DFT results

chalcopyrite CdSiAs₂, (100) plane strained biaxially by +2%, remaining dimensions unchanged by PBEsol → calculated lowest direct band-gap energy E_dir 0.360 eV [observed: unstrained CdSiAs2 (I-42d): band gap = 1.55 eV]
monoclinic KNa₂SbSe₃S in Cm by r2SCAN → calculated lowest direct band-gap energy E_dir 1.799 eV
orthorhombic Rb₄Br₂IClF₄ in Amm2 by PBEsol+D3 → calculated lowest direct band-gap energy E_dir 2.182 eV
monoclinic ordered Sn₀.₅Si₀.₅PbO₄ in C2/m, at the lattice parameters of SnGe₂SiO₈ by HSE06 → calculated lowest direct band-gap energy E_dir 3.834 eV
tetragonal Ga₄BP₅ in I-4 by HISS → calculated lowest direct band-gap energy E_dir 3.026 eV, hole conductivity effective mass (directional harmonic mean) 0.257 m0
trigonal ordered Cd₀.₇₅Zn₀.₂₅Te in P3m1 by evGW0@r²SCAN → calculated lowest direct band-gap energy E_dir 1.799 eV
orthorhombic Be₂SbN₃ in Cmc2₁, at 10 gigapascals by PBEsol → calculated lowest direct band-gap energy E_dir 1.804 eV
rhombohedral BTe in R-3m by DD-r²SCANH → calculated lowest direct band-gap energy E_dir 3.313 eV
rhombohedral ordered Cd₀.₇₅Hg₀.₂₅Se₀.₂₅Te₀.₇₅ in R3m by r2SCAN → calculated lowest direct band-gap energy E_dir 0.444 eV
wurtzite-derived Mg₂PN₃, biaxial ε∥ = +1%, (100) plane by PBEsol → calculated lowest direct band-gap energy E_dir 4.315 eV
orthorhombic ordered In₀.₂Al₀.₈Sb in Imm2 by PBEsol → calculated lowest direct band-gap energy E_dir 1.001 eV
Cu2ZnGeSeSTe2 in Cm, on the lattice of Cu2ZnSiSeSTe2 by HISS (remark: doubtful) → calculated lowest direct band-gap energy E_dir 0.937 eV
ZnTlAs3O6 in R3 by HSE06 → calculated lowest direct band-gap energy E_dir 4.194 eV
tetragonal AgCuPbSiTe₄ in I-4 by LDA → calculated lowest direct band-gap energy E_dir 0.976 eV
orthorhombic MgPb₂S₂Se in Immm by HSE06 → calculated lowest direct band-gap energy E_dir 1.860 eV
rhombohedral PbBi₂S₄ in R-3m by M05 → calculated lowest direct band-gap energy E_dir 2.273 eV